Fe3TiTl2 (P4/mmm, no. 123) | hybrid DFT (HSE06) (remark: doubtful) | density of states within about 0.2 eV of the Fermi level: 0.268 states/eV per atom | spin polarisation near the Fermi level: -35.76 % | largest spin moment on one atom: 3.186 μB
AsCu3S4 (P-43m, no. 215), biaxial ε_∥ = -2.4%, (001) plane | BEEF-vdW | density of states within about 0.2 eV of the Fermi level: 0.384 states/eV per atom | energy relative to the unstrained cell: 5.467 meV/atom | mean in-plane stress, positive in tension: -1.882 GPa
Ni7Rh3 (C2/m, no. 12) | mBEEF | computed band gap: 0.00 eV
CuNbO3 (P2_1/c, no. 14) | DFT (r2SCAN) | volume: 11.1 Å³/atom [experimental value: CuNbO3 (C2/m): volume = 13.54 Å³/atom (diffraction)]
C2F6Zn (P2_1/c, no. 14), P = 2 GPa | HLE17 (remark: doubtful) | electron effective mass: 3.06 m_e
C10H6As4Se4 (Fmmm, no. 69) | r2SCAN+D3(BJ)-ATM | formation energy: 0.32 eV/atom
O3PbSn (R-3c, no. 167), P = 6 GPa | DFT (PBEsol) | volume: 13.0 Å³/atom [experimental value: O3PbSn (Fd-3m) at ambient pressure: volume = 15.39 Å³/atom (diffraction)]
Ni5Cu (P-6m2), -0.75% biaxial strain in the (0001) plane | hybrid DFT (HSE06) | magnetic moment: 0.72 μB/atom
AlGaPSb (P3m1, no. 156), +1.12% [0001]/[11-20] shear strain | DFT (r2SCAN) | mean distance to the nearest neighbour: 2.452 Å | shortest distance from Ga to its first shell of neighbours: 2.471 Å | longest distance from Ga to its first shell of neighbours: 2.649 Å
Nb5CoSi2 (P-4m2) | DFT (r2SCAN) | density of states within about 0.2 eV of the Fermi level: 0.665 states/eV per atom | shear modulus (Hill average): 81.12 GPa | Young's modulus (Hill average): 213.7 GPa | elastic constant C11: 329.6 GPa | elastic constant C12: 128.2 GPa | elastic constant C13: 111.4 GPa
CW2 (P-31m, no. 162), +1.6% strain along the [0001] axis, no transverse cell relaxation | hybrid DFT (HSE06) | density of states within about 0.2 eV of the Fermi level: 0.445 states/eV per atom
C7H8S (P2_1, no. 4) | HSE06+D3 | shortest distance from H to its first shell of neighbours: 1.081 Å | longest distance from H to its first shell of neighbours: 1.342 Å
Al5AuMoNb (Pmm2, no. 25) | BEEF-vdW | formation energy: -0.34 eV/atom
C15 Fe2Hf (Fd-3m, no. 227) | DFT (r2SCAN) | density of states within about 0.2 eV of the Fermi level: 0.469 states/eV per atom | spin polarisation near the Fermi level: -2.40 % | shear modulus (Hill average): 97.31 GPa | Young's modulus (Hill average): 241.2 GPa | elastic constant C11: 262.2 GPa | elastic constant C12: 100.3 GPa
Al2Ga3N4P (R3m, no. 160), +2.4% strain along the [0001] axis, no transverse cell relaxation | MS-B86bl | density of states within about 0.2 eV of the Fermi level: 0.065 states/eV per atom
CoP2SrV (I-4m2, no. 119) | PBEsol+DMFT | largest lasting moment of a d shell in the paramagnet: 0.584 μB | largest instantaneous moment of a d shell: 1.947 μB | mass enhancement of the quasiparticles: 1.534
BrH4InNa2O4 (P4/nmm, no. 129), cell parameters taken from Na2H4InO4Cl | GAM | hole mass (harmonic mean over directions): 1.583 m_e
Cd3Mg2Se3Te2 (R3m, no. 160), P = 4 GPa | SOGGA | volume: 21.9 Å³/atom
Hf4InGaC2 (R-3m) | PET-MAD-S 1.6 (machine-learned potential) | formation energy: -0.84 eV/atom
Al4CoIr2 (C2/m, no. 12) | DFT (PBEsol) | density of states within about 0.2 eV of the Fermi level: 0.679 states/eV per atom
NiAgCu2Al6 (P3m1) | EAM (force field) | elastic constant C11: 81.67 GPa | elastic constant C12: 95.25 GPa | elastic constant C13: 62.97 GPa | elastic constant C33: 118.0 GPa | elastic constant C44: 8.28 GPa
Al5Co4Ru (Cmmm, no. 65), biaxial ε_∥ = -2.4%, (001) plane | LAK | density of states within about 0.2 eV of the Fermi level: 0.240 states/eV per atom
Ti3Nb3Ge4 (Amm2), +1% biaxial strain in the (001) plane | BEEF-vdW | volume: 16.7 Å³/atom
ordered Mg0.5Zn0.5O (I-42d, no. 122), biaxial ε_∥ = +1.5%, (001) plane | DD-RSH-CAM | computed smallest direct gap: 5.262 eV [experimental value: Mg0.5Zn0.5O (alloy, P63mc): band gap = 4.5 eV (film)]
Sc8Te3Se9 (C2), +3% biaxial strain in the (010) plane | DFT (r2SCAN) | computed band gap: 0.78 eV
B2BiO7PbSb (R3, no. 146) | DFT (PBEsol) | hole mass (harmonic mean over directions): 0.649 m_e
ZnHfO3 (R-3c) | DFT (PBEsol) | hole mass (harmonic mean over directions): 1.381 m_e
Ca4NiSe5 (R-3m) | MACE-MPA-0 (machine-learned potential) | lowest optical phonon at the zone centre (negative if imaginary): 52.48 cm⁻¹
Ag6AsAu2 (Immm, no. 71) | DFT (PBEsol) | elastic Debye temperature: 202.1 K
Ga2La3Ni4 (C2/m, no. 12), biaxial ε_∥ = +1.6%, (100) plane | DFT (r2SCAN) | computed band gap: 0.00 eV
La3RhS2 (I4/mmm, no. 139) | HSEsol+SOC | computed band gap: 0.00 eV
Zn2PbAs3 (Cm) | MACE-MPA-0 (machine-learned potential) | lowest optical phonon at the zone centre (negative if imaginary): 46.91 cm⁻¹